Calculated properties

r2SCAN+rVV10 predicts that a substitutionally disordered alloy of InxLa1−xTe (x = 0.5) (Fm-3m) has a mean atomic volume of 36.0 Å3/atom.
r2SCAN+rVV10 gives monoclinic Mn1 S4 Ta1 (P2/m) a mean atomic volume of 20.0 Å3/atom.
DFT-r2SCAN gives a random alloy of Nb3Te0.25Bi0.75 (Pm-3n) a mean atomic volume of 18.9 Å3/atom.
r2SCAN+U predicts that a substitutionally disordered alloy of GdTixAl1−xO3 (x = 0.5) (Pnma) has a mean atomic volume of 11.2 Å3/atom.
DFT-r2SCAN predicts that a substitutionally disordered alloy of MnAl1−xGax (x = 0.25) (P4/mmm) has a mean atomic volume of 13.9 Å3/atom.
DFT-r2SCAN predicts that rhombohedral sodium gadolinium sulfide (R-3m) has a mean atomic volume of 23.2 Å3/atom. Experiment gives it a volume of 23.16 Å³/atom (293 K, diffraction).
DFT-r2SCAN predicts that a substitutionally disordered alloy of NbxW1−xB (x = 0.733) (Cmcm) has a mean atomic volume of 11.1 Å3/atom.
DFT-r2SCAN predicts that triclinic Bi4 O11 Ru2 (P-1) has a mean atomic volume of 13.9 Å3/atom.
r2SCAN+rVV10 gives 1T-HfSe2 (P-3m1) a mean atomic volume of 25.2 Å3/atom.
r2SCAN+rVV10 gives BaAuP (P63/mmc) a mean atomic volume of 25.4 Å3/atom.
r2SCAN+rVV10 gives monoclinic Ag1 N1 Sr6 (C2/m) a mean atomic volume of 39.3 Å3/atom.
DFT-r2SCAN gives tetragonal Ni2 Si2 Zr1 (I4/mmm) a mean atomic volume of 13.6 Å3/atom. In experiments on it, the volume is 13.61 Å³/atom (diffraction).